Computed values

Task: estimate the HSE06+D3(BJ) result for ordered GeS0.5Se0.5Te in P3m1.
Answer: average volume per atom 22.6 Å^3/atom

Q: What does r²SCAN give for ordered Mg0.2Cd0.8S0.4Se0.6 in R3m (remark: without LO-TO splitting)?
A: The top zone-centre optical mode is 322 1/cm.

Q: What does HSE06 give for CdTi2C in Cm?
A: The calculated energy gap is 0.00 eV.

Q: What does TASK give for Ga4B2N4AsP in Cm?
A: The calculated Eg^dir is 1.738 eV.

Q: What does HSEsol give for BaPbSe2 in P4/mmm?
A: The calculated Eg^dir is 1.500 eV.

Q: What does optB88-vdW give for ordered W0.25Mo0.75Te2 in Imm2 (+3% biaxial strain parallel to (010), zero out-of-plane strain)?
A: The calculated energy gap is 0.46 eV.

Q: What does PBEsol give for Mg2AlTaO6 in Fm-3m?
A: The ΔHf is -2.54 eV/atom.

Task: estimate the r²SCAN result for TlLiZn3O4 in Cm.
Answer: mean clamped-ion dielectric constant 5.130 and zero-frequency electronic refractive index (directional average) 2.265

Q: What does LDA give for zinc-blende MgSe in F-43m?
A: The average volume per atom is 25.3 Å^3/atom.

Q: What does PBEsol give for LiCd2GaS4 in I-42m (-1.5% biaxial strain in the (001) plane)?
A: The average volume per atom is 22.0 Å^3/atom.

Q: What does r²SCAN give for CuSnBi in F-43m?
A: The ΔHf is 0.15 eV/atom.

Task: estimate the MACE-MPA-0 (machine-learned potential) result for Rb2NaRhF6 in Fm-3m.
Answer: average volume per atom 16.4 Å^3/atom
In experiments on Rb2NaRhF6 (Fm-3m), the volume is 15.31 Å³/atom (diffraction).

Task: estimate the PBEsol result for Li2InGaO4 in I-4 (at 12 GPa).
Answer: softest optical mode frequency at q = 0 (negative if unstable) 135.6 1/cm

Task: estimate the r²SCAN result for In3GaAl3Sb7 in R3m.
Answer: average volume per atom 31.8 Å^3/atom

Q: What does PBEsol give for Hf2Zr2CN3 in P3m1?
A: The ΔHf is -1.60 eV/atom.

Task: estimate the AM05 result for BaMgAg2Te2F2 in P4mm (remark: doubtful: it includes the strain energy of another functional's geometry).
Answer: ΔHf -1.53 eV/atom

Q: What does r²SCAN give for ordered Cd0.5Zn0.5Se in Cm?
A: The softest optical mode frequency at q = 0 (negative if unstable) is 37.19 1/cm.

Q: What does HSE06 give for RhGaS in Pmn21?
A: The calculated energy gap is 0.82 eV.

Q: What does r²SCAN give for WMoIrCo in Pmmm (biaxial ε∥ = -1.2%, (001) plane)?
A: The lattice constant a is 3.752 Å, the b is 3.760 Å, the c is 3.874 Å, the theoretical density is 16.14 g/cm^3, the mean distance to the closest neighbouring atom is 2.656 Å and the shortest Co–neighbor distance in the first coordination shell is 2.656 Å.

Q: What does PBEsol give for Mg2ZnN2 in I4/mmm (-2% uniaxial deformation along [100])?
A: The softest optical mode frequency at q = 0 (negative if unstable) is 158.6 1/cm, the directionally averaged lattice thermal conductivity κL at room temperature is 18.23 W/(m·K), the in-plane (⊥ c) lattice thermal conductivity at room temperature is 17.60 W/(m·K), the κL,c(300 K) is 19.51 W/(m·K) and the average κL at room temperature (isotopically pure) is 19.55 W/(m·K).

Task: estimate the HSE06 result for IrPt2Al3 in Cmmm.
Answer: ΔHf -1.08 eV/atom

Task: estimate the r²SCAN+D3(BJ)-ATM result for Sc3GaO in Pmmm.
Answer: ΔHf -1.60 eV/atom

Task: estimate the r²SCAN+rVV10 result for LaPtAs in I41md.
Answer: near-Fermi-level density of states (DOS, window half-width ≈ 0.2 eV) 0.414 states/eV per atom

Q: What does PBEsol give for BiVO4 in I41/a (in the InVO4 lattice) (remark: without LO-TO splitting)?
A: The top zone-centre optical mode is 862 1/cm.
Experiment gives unstrained BiVO4 (monoclinic, C2/c) a highest zone-centre phonon of 825 cm⁻¹ (powder, Raman spectroscopy).